Simulation summary

Compound & Symmetry & Theory & Result & lab value \\
\hline
Cs$_2$RbYF$_6$ & P2$_1$/c & r²SCAN & volume per atom 22.3 A^3/atom & Cs2RbYF6 (Fm-3m): volume 22.29 Å³/atom (diffraction) \\
cesium hexafluoroniobate(V) & Fm$\bar{3}$m & HSE06 & computed E$_g$ (direct) 7.79 eV & - \\